First-principles data

| Compound | Space group | Case | Method | Remark | Volume [Å^3/atom] | experiment |
|---|---|---|---|---|---|---|
| AlB3N3Sb | R3m | - | HSE06 | - | 9.8 | - |
| In2AlBi3 | Cm | - | LDA | - | 27.3 | - |
| Co2Si | Fm-3m | -1% biaxial strain in the (001) plane | PBEsol | - | 11.7 | unstrained Co2Si (Pnma): volume 10.89 Å³/atom (diffraction) |
| Ga2BP3 | I-4m2 | - | PBEsol | - | 17.0 | - |
| MnFe2Co3 | P4/mmm | - | PBEsol | - | 11.1 | - |
| KBiTi2O6 | Pmm2 | - | r2SCAN | - | 13.1 | - |
| InFeB2O6 | R-3 | - | HSE06 | not the ground state | 9.7 | - |
| BaSrZr2O6 | R3 | - | r2SCAN+D3(BJ) | - | 15.5 | - |
| NaGaIn2I6 | R-3 | - | mBEEF | - | 41.0 | - |
| Ga6NP2As3 | P3m1 | - | optPBE-vdW | - | 21.0 | - |
| Ba4PbO5 | I4 | +2% biaxial strain in the (001) plane | PET-OMat-S (machine-learned potential) | - | 22.1 | - |
| Sc4TiVNi6 | C2/m | - | vdW-DF-C09 | - | 14.4 | - |
| Ca2MgPd2 | Immm | - | LDA | - | 21.1 | - |
| SrHfO3 | Imma | - | r2SCAN+D3(BJ)-ATM | - | 13.6 | - |
| HfZrW2V4Ge4 | I4mm | - | LDA | - | 14.8 | - |
| Ag2PbSnCl6 | R3 | - | HSE06 | - | 29.1 | - |
| GaAl2As2Sb | P3m1 | - | HSE06 | - | 25.0 | - |
| Ni2CuAl | P4/mmm | - | PET-OMAD-S (machine-learned potential) | - | 11.2 | - |
| GaAlAsSb | Pmm2 | - | PET-OMAD-S (machine-learned potential) | - | 25.7 | - |
| Mn2FePb | P4/mmm | - | vdW-DF-cx | - | 14.7 | - |
| Cd3HgS2Te2 | P3m1 | -1% uniaxial strain along [0001] | r2SCAN+rVV10+SOC | - | 29.5 | - |
| SrInO6I | P312 | - | PET-MAD-S 1.6 (machine-learned potential) | - | 14.9 | - |
| MgCdInBi | Pmmm | - | mBEEF | - | 24.9 | - |
| TiTaAlN | P-6m2 | - | MS2 | - | 13.4 | - |